First-principles data

Compound & Space group & System & Theory & Remark & Result & experiment \\
\hline
tetragonal ThOSe & P4/nmm & - & r²SCAN+rVV10 & - & volume 19.0 Å³/atom & volume = 19.10 Å³/atom (diffraction) \\
hexagonal Hf3PtGa5 & P-62m & H_i center & r2SCAN & - & binding energy of one added H atom -0.65 eV; volume that one added H atom takes up 3.0 Å³; change of the cell's net moment with one H atom added 0.00 μB & - \\
Cu deposited at 380 K and 0.5 ML/s on Pd(100) under −2% strain & - & - & PBE barriers and bonds in kinetic Monte Carlo & - & log10 of the islands per cm² 12.82; seed left bare at 1 ML 0.724 % & - \\
LiNbO3-type MgTiO3 & R3c & - & r2SCAN & - & formation energy -3.22 eV/atom & MgTiO3 (geikielite, rhombohedral, R-3): formation enthalpy = -1573 kJ/mol (298 K) \\
Mg2Cd2Se3Te on In2PAs at −0.6% strain, cation first, with P–Zn pairs & - & - & VASP (PBE) & positive if it keeps its carrier in the second material & valence band offset 0.863 eV; conduction band offset 0.194 eV & - \\
SiC containing 3×10¹⁶ phosphorus atoms/cm³ at a strain of +0.6% & - & - & effective-mass theory with HSE06 parameters and dopant level & the next with an even envelope & splitting to the next level 31.8 meV & - \\
orthorhombic YScS3(0 0 1) surface & Pnma & - & r²SCAN+rVV10 & - & surface energy 1.02 J/m2 & - \\
MgCd3Cl8 & P-3m1 & - & r²SCAN+rVV10 & - & formation energy -1.62 eV/atom & - \\
orthorhombic K2SbF5 & Cmcm & - & G₀W₀@r²SCAN & - & least direct gap by G0W0 from r2SCAN 8.42 eV; excess of the least direct gap over the band gap by G0W0 from r2SCAN 0.15 eV & - \\
Li11Ir7Pt4Ga22 & R-3m & - & r2SCAN & - & volume 14.1 Å³/atom & - \\
Sr8Mn8O21 & P2/m & - & r²SCAN+U & - & formation energy -2.58 eV/atom & - \\
monoclinic CsPb4LaF12 & C2/m & element: F, temperature: 800, vacancies: 0 & PET-MAD corrected by r²SCAN, by classical dynamics & - & log10 of F's tracer diffusion coefficient (or its upper limit) at 800 K in the perfect crystal, in dynamics under a potential corrected by DFT -4.91 cm²/s; log ionic conductivity of F (or its upper limit) at 800 K in the perfect crystal 0.19 log₁₀ of S/cm; activation energy of F's diffusion in the perfect crystal, in dynamics under a potential corrected by DFT 0.27 eV & - \\